DFT results

tetragonal K2MnCl4Br2 (No. 139), +2.4% [001] uniaxial strain; N12 (remark: doubtful); harmonic average of the effective mass of holes over crystal directions 1.533 m0
tetragonal Sc4Au3Cu (No. 123), +0.75% equibiaxial strain in (001); r2SCAN meta-GGA; strain perpendicular to the (001) plane -0.746 %
hexagonal CaAu5 (No. 191); GGA-PBEsol; compression modulus 121 GPa
monoclinic ordered AgScTe1.5Se0.5 (No. 7); v2-sregTM; electron band mass 1.10 m0
orthorhombic La2BiAsO4Te2 (No. 38); HSE12; theoretical lowest direct bandgap 1.446 eV
hexagonal RuCo5 (No. 189); PET-OMat-S (machine-learned potential); E_form 0.09 eV/atom
orthorhombic ordered W0.25Mo0.75S1.5Se0.5 (No. 44); GFN1-xTB (tight binding) (remark: doubtful: it relaxed to a cell whose proportions differ from the given one's by over 8%); theoretical lowest direct bandgap 0.840 eV
orthorhombic BaMg2O3 (No. 71); HSE06 hybrid DFT; electron band mass 0.53 m0
orthorhombic Ni5In (No. 65), antiferromagnetic order between adjacent (100) planes; GGA-PBEsol; theoretical band gap Eg 0.00 eV
trigonal ordered CdBeSe0.5Te1.5 (No. 156); GGA-PBEsol (remark: without LO-TO splitting); ω_max(Γ) 483 cm⁻¹
monoclinic RuNiCo4 (No. 12), fixed RuIrCo4 cell; r2SCAN meta-GGA; net magnetic moment μ 1.66 Bohr magnetons per atom
monoclinic Nb2PtNi (No. 11), fixed Hf2PtNi cell; mBEEF; average DOS within approximately ±0.2 eV of the Fermi level 1.074 states/eV per atom
orthorhombic CaMgZr2O6 (No. 31); B1WC; theoretical band gap Eg 5.54 eV
trigonal Ir2Ga2Ge (No. 164); AM05 (remark: doubtful: it includes the strain energy of another functional's geometry); E_form -0.32 eV/atom
hexagonal Zr5Sb4 (No. 193), -3% equibiaxial strain in (11-20); rSCAN; average DOS within approximately ±0.4 eV of the Fermi level 0.549 states/eV per atom
Mn4Co8SnPb3 (Pm-3m), -1.6% uniaxial strain along [001]; GGA-PBEsol; average DOS within approximately ±0.4 eV of the Fermi level 0.510 states/eV per atom; spin polarisation in the vicinity of the Fermi level 32.53 %; highest spin magnetic moment among all atomic sites 3.300 μ_B; strain energy Es 1.467 meV atom⁻¹; longitudinal stress in uniaxial tension (+) or compression (−) -2.132 GPa
orthorhombic PdZn4 (No. 71); BEEF-vdW; E_form -0.23 eV/atom
Na3Ga3Se4Te2, sheet; DFT-LDA (remark: doubtful: it includes the strain energy of another functional's geometry); E_form -0.51 eV/atom
orthorhombic TaAl2 (No. 62); HSE06 hybrid DFT; average DOS within approximately ±0.4 eV of the Fermi level 0.307 states/eV per atom; energy per atom referenced to the P6422 structure -245.7 meV atom⁻¹
Y3ScGeBiSe2 (Pm); GGA-PBEsol; atomic volume 24.5 A^3/atom
tetragonal LiFeP (No. 129), pressurized to 1.5 GPa; r2SCAN meta-GGA; a 3.656 angstrom; unit-cell parameter c 5.784 angstrom; crystal density 4.027 g/cm^3; average distance from each atom to its closest neighbor 2.316 angstrom; mean distance between the lithium site and the 18 closest atoms 3.036 angstrom [expt.: LiFeP (tetragonal 111-type, P4/nmm) at ambient pressure: a = 3.698 Å (300 K, powder XRD)]
monoclinic V2OH2F2 (No. 15); r2SCAN+rVV10; theoretical band gap Eg 1.13 eV
trigonal HgZn5S5Se (No. 156), -0.8% [0001] uniaxial strain; HSE06 hybrid DFT; theoretical band gap Eg 2.11 eV
Hg3Zn3S4Se2 (P3m1), +0.75% uniaxial strain along [11-20]; HSE06 hybrid DFT; average strain perpendicular to the loading direction -0.244 %
C6H12N4O8Sn (P-1); r2SCAN+D3(BJ); E_form -0.33 eV/atom
tetragonal Fe4Al3 (No. 139); GGA-PBEsol; net magnetic moment μ 1.07 Bohr magnetons per atom
orthorhombic Sc2S3 (No. 70); HSE06 hybrid DFT; theoretical lowest direct bandgap 2.037 eV; harmonic average of the effective mass of holes over crystal directions 0.461 m0 [expt.: band gap 2.78 eV]
triclinic C7H6ClNO2 (No. 2); rVV10; theoretical band gap Eg 3.38 eV
tetragonal NiCu4 (No. 139); r2SCAN meta-GGA; atomic volume 11.2 A^3/atom
CoNiCu (I4mm); MACE-MPA-0 (machine-learned potential); compression modulus 172 GPa
Ta3W2Mo3 (Imm2); GGA-PBEsol; atomic volume 16.2 A^3/atom
tetragonal CePtPO (No. 129), pressurized to 4 GPa; r2SCAN meta-GGA; volume change -3.369 %